## NpSe3 (space group P21/m, No. 11)
r2SCAN+rVV10 results
cell volume per atom: 27 Å3/atom

## alpha-SnS (space group Pnma), no spin
r2SCAN+rVV10 results
cell volume per atom: 25 Å3/atom
measured: SnS (Pnma): volume 24.19 Å³/atom (diffraction)